{"formula": "cesium scandium tungsten oxide CsScW2O8", "sg": "P-3m1, trigonal", "case": "neutral vacancy on the tungsten sublattice (VW), μ_W at the W-rich limit", "xc": "DFT-r2SCAN", "energy of formation [eV]": 12.75}
{"formula": "La-Mg-Al compound LaMgAl4", "sg": "F-43m, cubic", "xc": "DFT-r2SCAN", "mean energy for a set of vacant lattice sites [eV]": 0.59}
{"formula": "Mn-Fe compound Mn7Fe", "sg": "P4/mmm, tetragonal", "xc": "DFT-r2SCAN", "crystal density [g/cm³]": 6.62, "formation energy ΔE_cp relative to the most competing phases [meV atom⁻¹]": 41, "atomization energy per atom [eV/atom]": 3.37, "N(E_F) [per eV per atom]": 0.80}
{"formula": "Ba8Sr7WO4(O2)14(11-1) surface", "sg": "P1, triclinic", "xc": "DFT-r2SCAN", "surface formation energy [J/m2]": 0.29}
{"formula": "BaGa(BO3)F2", "sg": "P63/m, hexagonal", "xc": "DFT-r2SCAN", "volume per atom [Å3/atom]": 12.4, "lab value": "volume 12.54 Å³/atom (diffraction)"}
{"formula": "Ba2Mg2(PO4)2(SeO3)", "sg": "P21/c, monoclinic", "xc": "DFT-HSE06", "computed lowest direct bandgap [eV]": 6.39}
{"formula": "cobalt scandium bromide CoSc7Br12", "sg": "R-3, rhombohedral", "xc": "TASK", "computed band gap [eV]": 0.37}
{"formula": "Ta4C5", "sg": "I4/m", "xc": "DFT-r2SCAN", "remark": "the magnetic order is undecided", "total magnetic moment per atom [Bohr magnetons per atom]": 0.00}
{"formula": "Ge3Te4", "sg": "R-3m, rhombohedral", "xc": "r2SCAN+D4", "total magnetic moment per atom [Bohr magnetons per atom]": 0.00}
{"formula": "α-molybdenum trioxide", "xc": "G0W0@r2SCAN, before the exciton", "computed E_g (G0W0, no excitonic correction) [eV]": 3.68}
{"formula": "CuAl2-type Ta2Ni", "sg": "I4/mcm", "case": "(112) surface, no spin", "xc": "DFT-r2SCAN", "WF [eV]": 4.30}
{"formula": "NeV8C6", "sg": "Immm, orthorhombic", "case": "nonmagnetic calculation", "xc": "DFT-r2SCAN", "volume per atom [Å3/atom]": 10.0}